DFT results

| Crystal | Space group | Functional | Atomic volume [A^3/atom] | observed |
|---|---|---|---|---|
| HoAu2Si2 | I4/mmm | r²SCAN | 18.2 | - |
| InIrRhSc | No. 216 | r²SCAN | 16.4 | - |
| AgF$_6$RhSr | No. 149 | r²SCAN | 15.9 | - |
| Ca$_2$GaSi$_3$Zn$_4$ | No. 115 | r²SCAN | 18.0 | - |
| BrI$_4$U | No. 2 | r2SCAN+rVV10 | 42.0 | - |
| PbS$_4$SiSr | No. 11 | r2SCAN+rVV10 | 24.1 | - |
| MnInCl3 | C2/m | r2SCAN+U+rVV10 | 27.9 | - |
| MgCoSn2 | Cmcm | r²SCAN | 19.1 | - |
| C$_3$H$_5$N$_5$ | No. 14 | r2SCAN+rVV10 | 8.4 | volume = 9.01 Å³/atom (298 K, diffraction) |
| Au$_6$Ga$_4$Sr | No. 187 | r²SCAN | 18.9 | - |
| LaO$_6$Ra$_2$Ru | No. 225 | r²SCAN | 16.2 | - |
| arsenopyrite-type RuSSb | - | r²SCAN | 18.5 | - |
| TaMnRu2 | P4/mmm | r²SCAN | 14.7 | - |
| CaCdNa$_2$Sb$_2$ | No. 26 | r2SCAN+rVV10 | 27.5 | - |
| IrNNa$_2$ | No. 164 | r²SCAN | 17.6 | - |
| Mg2NiPt9 | P4/mmm | r²SCAN | 14.9 | - |
| GeLa$_6$S$_3$Se$_2$ | No. 12 | r2SCAN+rVV10 | 27.1 | - |
| Ti$_3$Zn$_5$ | No. 65 | r²SCAN | 15.1 | - |
| HfFeC | P-62m | r²SCAN | 11.2 | - |
| Pr2SmN3 | P-3m1 | r²SCAN | 17.2 | - |
| I$_6$K$_5$Na | No. 12 | r2SCAN+rVV10 | 41.2 | - |
| La3Y2Sn3 | P63/mcm | r²SCAN | 32.2 | - |
| Cs2SeO3 | P-3m1 | r²SCAN | 25.1 | - |
| Ni6SiTe2 | I4mm | r²SCAN | 14.1 | - |
| AlGa$_5$ | No. 140 | r²SCAN | 18.3 | - |
| Ba$_2$Li$_2$Se$_5$U | No. 12 | r2SCAN+rVV10 | 27.2 | - |
| NpSb | No. 123 | r2SCAN+rVV10 | 27.5 | NpSb (Fm-3m): volume = 30.58 Å³/atom (diffraction) |
| MoO$_7$P$_2$ | No. 14 | r2SCAN+U | 13.8 | MoO7P2 (Pa-3): volume = 12.53 Å³/atom (diffraction) |
| AuCu$_3$Sr$_4$ | No. 25 | r²SCAN | 28.5 | - |
| AcNSb$_2$Sr$_3$ | No. 71 | r2SCAN+rVV10 | 31.9 | - |
| Cs4BiSbCl12 | I41/amd | r2SCAN+rVV10 | 31.0 | - |
| Mg4ZrTa3N8 | R-3m | r²SCAN | 10.6 | - |